{"formula": "Cs2GaCl5", "sg": "I4mm", "xc": "r²SCAN+D4", "static k value": 5}
{"formula": "cubic pyrochlore calcium pyrotantalate", "measured": "Ca2Ta2O7 (monoclinic weberite polytype): static permittivity = 22.6 (ceramic, microwave frequency, corrected for porosity)", "xc": "PBEsol", "remark": "doubtful: two programs disagree under PBEsol", "static k value": 63}
{"formula": "orthorhombic Zn₃BeS₂Se₂", "sg": "No. 35", "xc": "PBEsol", "static k value": 9}
{"formula": "cubic InSrBaAsO₆", "sg": "No. 216", "xc": "r2SCAN", "remark": "doubtful", "static k value": 20}
{"formula": "monoclinic YScLi₂Se₄", "sg": "No. 10", "xc": "r2SCAN", "static k value": 21}
{"formula": "cubic TiAu₃NaS₄", "sg": "No. 215", "xc": "PBEsol", "remark": "doubtful", "static k value": 10}
{"formula": "Al3GaP3As", "sg": "Pmm2", "xc": "r²SCAN+D3(BJ)-ATM", "static k value": 10}
{"formula": "scheelite-type ScVO4", "sg": "I41/a", "case": "+0.75% biaxial strain in the (001) plane", "xc": "r²SCAN+D3(BJ)", "static k value": 22}
{"formula": "AgI", "sg": "Fm-3m", "measured": "AgI (zinc blende, F-43m): static permittivity = 7", "xc": "PBEsol", "static k value": 18}
{"formula": "orthorhombic CdAuCsSe₂", "sg": "No. 67", "xc": "PBEsol", "static k value": 11}
{"formula": "BeZn5Se6", "sg": "P3m1", "xc": "r2SCAN", "static k value": 9}
{"formula": "GaAlB3N5", "sg": "R3m", "case": "+1.5% biaxial strain in the (0001) plane, other dimensions held", "xc": "r2SCAN", "static k value": 10}
{"formula": "hexagonal K₂BrCl", "sg": "No. 187", "xc": "r2SCAN", "static k value": 4}
{"formula": "YCd2AsO6", "sg": "R3", "xc": "r2SCAN", "static k value": 20}
{"formula": "monoclinic NbTaZn₄N₆", "sg": "No. 5", "xc": "r2SCAN", "static k value": 36}
{"formula": "monoclinic Cd₂Na₂Cs₂Te₃Se", "sg": "No. 5", "xc": "PBEsol", "remark": "doubtful", "static k value": 12}
{"formula": "rhombohedral PbTiScNaO₆", "sg": "No. 146", "xc": "PBEsol", "static k value": 22}
{"formula": "tetragonal AlMg₂NaTe₄", "sg": "No. 121", "xc": "PBEsol", "static k value": 8}
{"formula": "orthorhombic Cu₂S₃", "sg": "No. 43", "xc": "PBEsol", "remark": "doubtful", "static k value": 17}
{"formula": "RbSbO2", "sg": "C2/c", "xc": "r2SCAN", "static k value": 9}
{"formula": "A-type yttrium(III) oxide", "case": "at p = 8 GPa", "measured": "Y2O3 (Ia-3) at ambient pressure: static permittivity = 15 (approximate value)", "xc": "r2SCAN", "static k value": 16}
{"formula": "RbBaAs", "sg": "P4/nmm", "xc": "PBEsol", "remark": "doubtful", "static k value": 11}
{"formula": "tetragonal Cd₃BeTe₄", "sg": "No. 121", "xc": "PBEsol", "remark": "doubtful", "static k value": 11}
{"formula": "trigonal CdMgSTe", "sg": "No. 156", "case": "uniaxial [0001] strain of -0.5%", "xc": "PBEsol", "remark": "doubtful", "static k value": 9}
{"formula": "tetragonal AlB₂N₂P", "sg": "No. 119", "xc": "PBEsol", "remark": "doubtful", "static k value": 11}
{"formula": "scheelite-type yttrium vanadate", "case": "uniaxial [001] strain of +2%, laterally clamped", "measured": "unstrained YVO4 (I41/amd): static permittivity = 9.9 (polycrystal, microwave dielectric measurement)", "xc": "PBEsol", "static k value": 17}
{"formula": "hexagonal YKO₂", "sg": "No. 194", "xc": "LDA", "static k value": 13}
{"formula": "orthorhombic Be₂C₃", "sg": "No. 58", "xc": "r2SCAN", "static k value": 13}
{"formula": "Ruddlesden-Popper distrontium titanate", "sg": "No. 139", "measured": "static permittivity = 39.41 (tetragonal Ruddlesden-Popper n=1, ceramic, Hakki-Coleman dielectric resonator)", "xc": "r2SCAN", "static k value": 59}
{"formula": "Mg2BiSbO6", "sg": "R-3", "xc": "r²SCAN+D3(BJ)", "static k value": 23}
{"formula": "rhombohedral YFrSe₂", "sg": "No. 166", "xc": "PBEsol", "static k value": 14}
{"formula": "Pb3GeO6", "sg": "R-3", "case": "on the lattice of Pb3SnO6", "xc": "r2SCAN", "remark": "doubtful", "static k value": 78}